linear response in r2SCAN predicts that PtTl2 in I4/mcm has an electron-phonon coupling constant λ of 0.79.
linear response in PBEsol predicts that Ac2BiPo in R-3m has an electron-phonon coupling constant λ of 0.29.
linear response in r2SCAN predicts that SrCd2Si2 in I4/mmm has an electron-phonon coupling constant λ of 0.37.
linear response in PBEsol gives Li5Zn4 in P-3m1 an electron-phonon coupling constant λ of 0.45.
linear response in PBEsol predicts that Ba2AlSi3 in P-6m2 has an electron-phonon coupling constant λ of 0.89.
linear response in PBEsol gives Ca2Au2PbBi in P3m1 an electron-phonon coupling constant λ of 0.29.
linear response in PBEsol gives Ti2CN in P4/mmm an electron-phonon coupling constant λ of 0.45.
linear response in PBEsol predicts that PdTl2 in I4/mcm has an electron-phonon coupling constant λ of 0.55.
linear response in PBEsol gives RhGaGe in F-43m an electron-phonon coupling constant λ of 2.88.
linear response in PBEsol gives CoCuSi4 in R-3m an electron-phonon coupling constant λ of 0.42.
linear response in PBEsol predicts that zirconium silicon telluride (ZrSiTe) in P4/nmm has an electron-phonon coupling constant λ of 0.09.
linear response in PBEsol gives La3GaBr3 in Pm-3m an electron-phonon coupling constant λ of 0.14.
linear response in PBEsol predicts that LaIr2Ge2 in I4/mmm has an electron-phonon coupling constant λ of 0.26.
linear response in r2SCAN gives LaYSn6 in Fm-3m an electron-phonon coupling constant λ of 1.06.
linear response in PBEsol gives K2In7 in P-3m1 an electron-phonon coupling constant λ of 0.82.
linear response in PBEsol gives BaYTe2 in P63/mmc an electron-phonon coupling constant λ of 0.29.
linear response in PBEsol predicts that inverse perovskite Sc3AlN has an electron-phonon coupling constant λ of 0.17.
linear response in PBEsol gives cubic triniobium tin an electron-phonon coupling constant λ of 2.69. In experiments on Nb3Sn (Pm-3n), the electron–phonon coupling constant is 1.6 (inversion of superconducting tunnelling spectra).
linear response in PBEsol gives Hf4CN3 in Pm-3m an electron-phonon coupling constant λ of 0.55.
linear response in PBEsol predicts that half-Heusler MgNiBi has an electron-phonon coupling constant λ of 0.28.
linear response in PBEsol gives NiGa in P6/mmm an electron-phonon coupling constant λ of 0.20.